ordered Ge₀.₇₅Si₀.₂₅ (P3m1)
functional: PBE
remark: without LO-TO splitting
maximum zone-center phonon frequency (no LO-TO splitting): 382 cm⁻¹

Zr₂TiSe₆ (P3̄m1)
functional: MACE-MPA-0 (machine-learned potential)
remark: without LO-TO splitting
maximum zone-center phonon frequency (no LO-TO splitting): 210 cm⁻¹

NaCl-type KH
functional: PBE
remark: without LO-TO splitting
maximum zone-center phonon frequency (no LO-TO splitting): 438 cm⁻¹

PaCl₄ (I4₁/amd), lattice fixed to that of PaBr₄
functional: PBEsol
remark: without LO-TO splitting
maximum zone-center phonon frequency (no LO-TO splitting): 258 cm⁻¹

Cd₄SSeTe₂ (R3m)
functional: Stillinger-Weber (force field)
remark: without LO-TO splitting
maximum zone-center phonon frequency (no LO-TO splitting): 343 cm⁻¹

Ti₃Ni₃GeSi₂ (P6̄)
functional: MACE-MPA-0 (machine-learned potential)
remark: without LO-TO splitting
maximum zone-center phonon frequency (no LO-TO splitting): 380 cm⁻¹

perovskite CsCdF₃
functional: PBE+D4
remark: without LO-TO splitting
maximum zone-center phonon frequency (no LO-TO splitting): 358 cm⁻¹

TaMo₂ReS₈ (Pmm2)
functional: PET-MAD-S 1.6+D3(BJ) (machine-learned potential)
remark: without LO-TO splitting
maximum zone-center phonon frequency (no LO-TO splitting): 441 cm⁻¹

Sc2LuAlO6 (R3)
functional: PBE
remark: without LO-TO splitting
maximum zone-center phonon frequency (no LO-TO splitting): 632 cm⁻¹

Mg2ZnO3 (Immm), +1% biaxial strain in the (010) plane
functional: PBE
remark: without LO-TO splitting
maximum zone-center phonon frequency (no LO-TO splitting): 473 cm⁻¹

PbNdZnTaO₆ (F4̄3m)
functional: SevenNet-l3i5 (machine-learned potential)
remark: without LO-TO splitting
maximum zone-center phonon frequency (no LO-TO splitting): 813 cm⁻¹

tetragonal BaTiO3 (P4mm), at 2.5 GPa
functional: PBE
remark: without LO-TO splitting
maximum zone-center phonon frequency (no LO-TO splitting): 542 cm⁻¹
expt.: BaTiO3 (P4mm) at ambient pressure: highest zone-centre phonon = 519 cm⁻¹ (polycrystal, Raman)

ordered Zr₀.₅Hf₀.₅Si (Pmmm)
functional: LDA
remark: without LO-TO splitting
maximum zone-center phonon frequency (no LO-TO splitting): 358 cm⁻¹

K₂WO₄ (C2/m)
functional: r2SCAN
remark: without LO-TO splitting
maximum zone-center phonon frequency (no LO-TO splitting): 942 cm⁻¹
expt.: highest zone-centre phonon = 927 cm⁻¹ (powder, Raman spectroscopy)

Cu₄BN₂Cl (P4/mmm)
functional: vdW-DF-cx
remark: without LO-TO splitting
maximum zone-center phonon frequency (no LO-TO splitting): 1341 cm⁻¹

NaCu3O2 (R-3m)
functional: SevenNet-l3i5 (machine-learned potential)
remark: without LO-TO splitting
maximum zone-center phonon frequency (no LO-TO splitting): 545 cm⁻¹